| compound | space group | system | experimental value | theory | remark | result |
|---|---|---|---|---|---|---|
| GeSb2S2Te2 | No. 160 | two-dimensional crystal, number of layers: 2 | - | rev-vdW-DF2 | - | average nearest-neighbor distance ⟨dNN⟩ 2.799 Å; thickness t measured between outermost atomic centres 23.46 Å; average layer spacing d_avg 13.09 Å |
| Mo3Si | Fm-3m | - | - | DFT (PBE) | - | average DOS within approximately ±0.4 eV of the Fermi level 0.740 states/eV per atom |
| MgAgAs-type TiPtGe | - | (110) face, film 10.5 angstroms in thickness | - | DFT (PBEsol) | - | γ_surf 2.16 J/m² |
| ordered Mg0.75Zn0.25S | No. 65 | neutral zinc vacancy defect, 32-atom supercell | - | DFT (PBEsol) | doubtful: the moment doesn't fit the electron count, so bands are partly filled on this k-mesh | calculated max. energy gap near EF 1.790 eV; calculated energy gap between occupied and unoccupied states 0.000 eV |
| PtAl4 | No. 87 | - | - | DFT (PBEsol) | - | E_form -0.38 eV atom⁻¹ |
| Si3GeO8 | Cmmm | Al substituting for Si (site 2 of 2), 1 in 6 | - | DFT (PBE) | - | calculated max. energy gap near EF 3.588 eV; calculated energy gap between occupied and unoccupied states 0.000 eV |
| Y3NiPd2Al3 | No. 174 | - | - | DFT (LDA) | - | average DOS within approximately ±0.4 eV of the Fermi level 0.681 states/eV per atom; energy relative to the composition-weighted average of YNiAl and YPdAl in their P-62m forms 11.25 meV/atom |
| HfTa2C3 | No. 139 | neutral tantalum antisite on the hafnium site, relative to the pure elements, supercell of 30 atoms | - | PET-OMAD-S (machine-learned potential) | - | defect formation energy 0.70 eV |
| MoPt2 | No. 71 | neutral platinum antisite on the molybdenum site, supercell of 27 atoms, under platinum-rich conditions | - | PET-OMat-S (machine-learned potential) | - | defect formation energy -0.31 eV |
| Hf4TiC2N3 | No. 8 | tantalum-for-hafnium substitution (site 2 of 4), 1-in-12 replacement | - | PET-MAD-S 1.6 (machine-learned potential) | - | substitution energy 0.63 eV |
| NbSe2 | - | neutral selenium antisite on the niobium site in a sheet, 36-atom supercell | - | DFT (PBE) | - | average DOS within approximately ±0.4 eV of the Fermi level 0.505 states/eV per atom |
| HfSnO4 | No. 88 | - | - | DFT (r2SCAN) | - | calculated VBM–CBM gap 3.83 eV |
| NiZrP2 | No. 129 | (100) face, film 3.6 angstroms in thickness | - | SevenNet-l3i5 (machine-learned potential) | - | γ_surf 1.10 J/m² |
| TiIrO4 | No. 65 | (010) face, film 9.7 angstroms in thickness | - | DFT (PBE) | - | average DOS within approximately ±0.2 eV of the Fermi level 0.507 states/eV per atom |
| ZnO | F-43m | neutral O interstitial, 32-atom cell, O-rich | - | MACE-MPA-0 (machine-learned potential) | - | defect formation energy 1.78 eV |
| Ag4Li3Zn | No. 229 | - | - | DFT (PBEsol) | - | average DOS within approximately ±0.4 eV of the Fermi level 0.292 states/eV per atom |
| ordered PbS0.4Se0.6 | No. 12 | (110) face, film 8.2 angstroms in thickness | - | r²SCAN+rVV10 | doubtful: it includes the strain energy of another functional's geometry | γ_surf 0.51 J/m² |
| TiGeSi2N4O2 | P1 | - | - | DFT (PBE) | - | Voigt–Reuss–Hill shear modulus 58.85 GPa; E_VRH 147.8 GPa; highest phonon frequency at q = 0 for the cell used in the calculation 945.7 cm^-1; energy relative to the composition-weighted average of GeSiN2O and TiSiN2O in their P21 forms 13.48 meV/atom; νH 0.255; polycrystalline longitudinal sound velocity 7.504 km/s |
| Cr2CO | No. 187 | (11-20) face, film 4.1 angstroms in thickness | - | DFT (PBE) | doubtful | E_vac − EF 4.32 eV |
| CaCdS2O8 | No. 38 | (010) face, film 10.4 angstroms in thickness | - | HSE06@PBE | - | calculated minimum direct band gap 5.665 eV |
| Ga2AlSb3 | No. 156 | neutral gallium antisite on the antimony site (site 1 of 6), relative to the pure elements, supercell of 36 atoms | - | r²SCAN+D4 | doubtful: it includes the strain energy of another functional's geometry | defect formation energy 1.38 eV |
| ordered TaAs0.5P0.5 | No. 44 | (100) face, film 10.1 angstroms in thickness | - | optB86b-vdW | - | average DOS within approximately ±0.2 eV of the Fermi level 0.452 states/eV per atom |
| ordered Ba0.5Sr0.5Zr0.5Ti0.5O3 | No. 47 | - | - | DFT (PBEsol) | - | Voigt–Reuss–Hill shear modulus 95.63 GPa; E_VRH 242.1 GPa; highest phonon frequency at q = 0 for the cell used in the calculation 782.5 cm^-1 |
| Al4Hf2C5 | No. 166 | neutral oxygen interstitial, 33-atom supercell | - | PW91 | - | average DOS within approximately ±0.4 eV of the Fermi level 0.141 states/eV per atom |
| ordered W0.5Mo0.5Se0.5Te1.5 | No. 156 | neutral tellurium vacancy defect (site 1 of 3), relative to the pure elements, supercell of 24 atoms | - | rev-vdW-DF2 | - | defect formation energy 2.60 eV |
| B2 NiMn | No. 221 | (110) face, film 10.1 angstroms in thickness | - | MEAM (force field) | - | γ_surf 1.41 J/m² |
| hcp Ag | - | neutral silver vacancy, relative to the pure elements, supercell of 36 atoms | Ag (Fm-3m): vacancy formation energy = 1.1 eV (monovacancy) | SCC-DFTB (tight binding) | - | defect formation energy 1.30 eV |
| GeBi2Te4 | - | neutral tellurium antisite on the bismuth site in a sheet, 28-atom supercell | - | DFT (PBE) | - | thickness t measured between outermost atomic centres 11.19 Å; avg. 1NN radial relaxation around the defect (+ outward, − inward) 0.110 Å; maximum change in position of a host atom 0.294 Å |
| PtCdPb | No. 216 | - | - | DFT (PBEsol) | without LO-TO splitting | top zone-centre optical mode 124 cm^-1 |
| LuSc2N3 | C2/m | Ba substituting for Lu, 1 in 5 | - | SCAN | doubtful: the moment doesn't fit the electron count, so bands are partly filled on this k-mesh | calculated max. energy gap near EF 0.435 eV; calculated energy gap between occupied and unoccupied states 0.000 eV |
| Si | - | (111) face, 9.4 Å layer with hydrogen surface passivation | bulk Si (Fd-3m): band gap = 1.1 eV (bulk) | DFT (PBEsol) | - | calculated VBM–CBM gap 1.01 eV |
| zincblende GaN | - | (110) face, film 11.2 angstroms in thickness | bulk GaN (F-43m): band gap = 3.28 eV | HSE06@PBE | - | calculated minimum direct band gap 2.611 eV |